Calculated properties

We ran DFT (PBEsol) on antifluorite Li$_2$S (space group Fm$\bar{3}$m) (under biaxial strain of +1.5% in the (110) plane) and found that its shear modulus (Hill average) is 32.46 GPa, its Young's modulus (Hill average) is 76.08 GPa, its energy relative to the unstrained cell is 1.815 meV/atom, its mean in-plane stress, positive in tension is 1.395 GPa and its Poisson's ratio (Hill average) is 0.172. When BaSrNBr (space group P2/m) is calculated with PET-OMAD-S (machine-learned potential), the shear modulus (Hill average) is 21.40 GPa, the Young's modulus (Hill average) is 54.81 GPa, the highest zone-centre vibration of the computed cell is 367.4 cm⁻¹, the energy of mixing from Sr2NBr and Ba2NBr in the R-3m structure is 29.95 meV/atom, the Poisson's ratio (Hill average) is 0.280 and the longitudinal speed of sound in a polycrystal is 3.738 km/s. When CdZn$_2$Se$_2$Te (space group P3m1) is calculated with PET-OMAD-S (machine-learned potential), the shear modulus (Hill average) is 20.51 GPa, the Young's modulus (Hill average) is 54.46 GPa, the elastic constant C11 is 84.17 GPa, the elastic constant C12 is 37.77 GPa, the elastic constant C13 is 33.82 GPa and the elastic constant C33 is 95.55 GPa. We ran DFT (PBEsol) on CuAu-ordered GaAlN$_2$ (space group P$\bar{4}$m2) (under biaxial strain of +2.4% in the (001) plane) and found that its shear modulus (Hill average) is 108.9 GPa, its Young's modulus (Hill average) is 271.5 GPa, its elastic constant C11 is 355.9 GPa, its elastic constant C12 is 48.02 GPa and its elastic constant C13 is 143.6 GPa. We ran rev-vdW-DF2 on AlBN$_2$ (space group Cm) (under biaxial strain of -1% in the (001) plane) and found that its shear modulus (Hill average) is 94.33 GPa, its Young's modulus (Hill average) is 248.9 GPa, its energy relative to the unstrained cell is 3.070 meV/atom, its mean in-plane stress, positive in tension is -5.374 GPa and its Poisson's ratio (Hill average) is 0.319. When Cd$_2$HgSSe$_2$ (space group I$\bar{4}$m2) is calculated with Stillinger-Weber (force field), the shear modulus (Hill average) is 29.19 GPa, the Young's modulus (Hill average) is 74.47 GPa, the elastic constant C11 is 97.02 GPa, the elastic constant C12 is 28.97 GPa, the elastic constant C13 is 39.72 GPa and the elastic constant C33 is 86.97 GPa. When calcite-type ZnCO$_3$ (at a pressure of 5 GPa) is calculated with DFT (PBEsol), the shear modulus (Hill average) is 62.11 GPa, the Young's modulus (Hill average) is 164.5 GPa, the elastic constant C11 is 297.7 GPa, the elastic constant C12 is 137.3 GPa and the elastic constant C13 is 104.9 GPa. When MgHgSeTe (space group R3m) is calculated with PET-OMAD-S (machine-learned potential), the shear modulus (Hill average) is 10.52 GPa, the Young's modulus (Hill average) is 29.06 GPa, the elastic constant C11 is 62.09 GPa, the elastic constant C12 is 36.71 GPa, the elastic constant C13 is 28.06 GPa and the elastic constant C33 is 57.22 GPa. As measured, BP (F-43m) has a shear modulus of 136 GPa and a Young's modulus of 362 GPa (polycrystal, nanoindentation). When wurtzite BP is calculated with DFT (PBEsol), the shear modulus (Hill average) is 163.7 GPa, the Young's modulus (Hill average) is 371.8 GPa, the elastic constant C11 is 412.7 GPa, the elastic constant C12 is 63.26 GPa and the elastic constant C13 is 28.32 GPa. We ran DFT (PBEsol) on Sr2Bi (space group I4/mmm) and found that its shear modulus (Hill average) is 19.72 GPa, its Young's modulus (Hill average) is 47.68 GPa, its elastic constant C11 is 47.65 GPa, its elastic constant C12 is 12.72 GPa, its elastic constant C13 is 13.82 GPa and its elastic constant C33 is 74.48 GPa. We ran DFT-LDA on ScCu (space group Pm$\bar{3}$m) (using the ScAu cell parameters) (remark: doubtful) and found that its shear modulus (Hill average) is 33.35 GPa, its Poisson's ratio (Hill average) is 0.252, its longitudinal speed of sound in a polycrystal is 4.518 km/s, its transverse speed of sound in a polycrystal is 2.602 km/s and its elastic Debye temperature is 326.5 K. Measurements on LuPO4 (I41/amd) at ambient pressure find a shear modulus of 73.3 GPa (Hill average of elastic constants measured by Brillouin scattering), a Young's modulus of 192.1 GPa (Hill average of elastic constants measured by Brillouin scattering), a C11 of 320 GPa (Brillouin scattering), a C12 of 36 GPa (Brillouin scattering), a C13 of 115 GPa (Brillouin scattering) and a C33 of 382 GPa (Brillouin scattering). We ran PET-OMAD-S (machine-learned potential) on zircon-type LuPO4 (space group I41/amd) (at 6 GPa) and found that its shear modulus (Hill average) is 79.48 GPa, its Young's modulus (Hill average) is 209.6 GPa, its elastic constant C11 is 338.3 GPa, its elastic constant C12 is 113.5 GPa, its elastic constant C13 is 119.8 GPa and its elastic constant C33 is 352.6 GPa. In the lab, unstrained MgH2O2 (P-3m1) shows a shear modulus of 35.8 GPa (Brillouin elastic constants). We ran PBE+D3(BJ) on brucite MgH$_2$O$_2$ (-1% strain applied along the [11$\bar{2}$0] axis) and found that its shear modulus (Hill average) is 43.67 GPa, its Young's modulus (Hill average) is 104.9 GPa, its energy relative to the unstrained cell is 0.452 meV/atom, its uniaxial stress, positive in tension is -1.556 GPa and its Poisson's ratio (Hill average) is 0.202. When 2H delafossite AgInO$_2$ is calculated with DFT (PBEsol), the shear modulus (Hill average) is 31.73 GPa, the Young's modulus (Hill average) is 87.70 GPa, the elastic constant C11 is 170.9 GPa, the elastic constant C12 is 72.56 GPa and the elastic constant C13 is 90.42 GPa. We ran PET-OMAD-S (machine-learned potential) on NaGe2 (space group P-3m1) and found that its shear modulus (Hill average) is 15.44 GPa, its Young's modulus (Hill average) is 39.82 GPa, its elastic constant C11 is 85.68 GPa, its elastic constant C12 is 32.51 GPa, its elastic constant C13 is 16.27 GPa and its elastic constant C33 is 29.29 GPa. When Y$_2$ScAlN$_4$ (space group R$\bar{3}$m) is calculated with PET-OMat-S (machine-learned potential), the shear modulus (Hill average) is 97.61 GPa, the Young's modulus (Hill average) is 246.3 GPa, the elastic constant C11 is 309.5 GPa, the elastic constant C12 is 121.3 GPa, the elastic constant C13 is 80.93 GPa and the elastic constant C33 is 366.4 GPa. When CuAu-ordered GaAlAs2 (space group P-4m2) (-3.6% uniaxial strain along [001]) is calculated with DFT (PBEsol), the shear modulus (Hill average) is 40.90 GPa, the Young's modulus (Hill average) is 103.7 GPa, the elastic constant C11 is 134.4 GPa, the elastic constant C12 is 32.63 GPa and the elastic constant C13 is 58.32 GPa. When NbO (space group Pm$\bar{3}$m) (at a pressure of 1.5 GPa) is calculated with PET-OMAD-S (machine-learned potential), the shear modulus (Hill average) is 119.3 GPa, the Young's modulus (Hill average) is 307.6 GPa, the elastic constant C11 is 489.1 GPa, the elastic constant C12 is 120.5 GPa, the elastic constant C44 is 88.48 GPa and the Poisson's ratio (Hill average) is 0.289. In the lab, unstrained GeO2 (P42/mnm) shows a C13 of 187.4 GPa (single crystal, ultrasonics). In the lab, unstrained GeO2 (rutile structure, P42/mnm) shows a shear modulus of 150.8 GPa (298 K, isotropic average), a C11 of 337.2 GPa (298 K) and a C12 of 188.2 GPa (298 K). In the lab, unstrained GeO2 (tetragonal, P42/mnm) shows a Young's modulus of 378 GPa (isotropic average). When rutile GeO$_2$ (under biaxial strain of -2.4% in the (001) plane) is calculated with DFT (PBEsol), the shear modulus (Hill average) is 138.8 GPa, the Young's modulus (Hill average) is 356.4 GPa, the elastic constant C11 is 350.9 GPa, the elastic constant C12 is 241.0 GPa and the elastic constant C13 is 197.6 GPa. We ran DFT-LDA on AlBP2 (space group P-4m2) and found that its shear modulus (Hill average) is 77.56 GPa, its Young's modulus (Hill average) is 191.4 GPa, its highest zone-centre vibration of the computed cell is 674.1 cm⁻¹, its Poisson's ratio (Hill average) is 0.234, its longitudinal speed of sound in a polycrystal is 9.112 km/s and its transverse speed of sound in a polycrystal is 5.369 km/s. When NaCl (Fm-3m) is measured, the shear modulus is 14.76 GPa (rock salt, 300 K, Hill average from single-crystal constants, ultrasonic pulse), the Young's modulus is 39.98 GPa (single crystal), the C11 is 48.7 GPa (halite, single crystal), the C12 is 12.4 GPa (single crystal, 298 K, adiabatic) and the C44 is 12.87 GPa (cubic, single crystal, 298 K). We ran DFT (PBEsol) on rock-salt NaCl (space group Fm-3m) and found that its shear modulus (Hill average) is 15.45 GPa, its Young's modulus (Hill average) is 38.89 GPa, its elastic constant C11 is 56.83 GPa, its elastic constant C12 is 11.84 GPa and its elastic constant C44 is 11.97 GPa. When chalcopyrite CdSiAs$_2$ is calculated with DFT (PBEsol), the shear modulus (Hill average) is 32.24 GPa, the Young's modulus (Hill average) is 83.38 GPa, the elastic constant C11 is 100.3 GPa, the elastic constant C12 is 50.58 GPa and the elastic constant C13 is 54.13 GPa. We ran PET-OMat-S+D3(BJ) (machine-learned potential) on ScYN$_2$ (space group R3m) and found that its shear modulus (Hill average) is 36.54 GPa, its Young's modulus (Hill average) is 100.0 GPa, its elastic constant C11 is 187.6 GPa, its elastic constant C12 is 99.61 GPa, its elastic constant C13 is 90.28 GPa and its elastic constant C33 is 210.0 GPa. When zinc-blende BeSe (space group F-43m) (at 20 GPa) is calculated with DFT (PBEsol), the shear modulus (Hill average) is 63.96 GPa, the Young's modulus (Hill average) is 168.2 GPa, the elastic constant C11 is 207.6 GPa, the elastic constant C12 is 123.3 GPa and the elastic constant C44 is 84.64 GPa.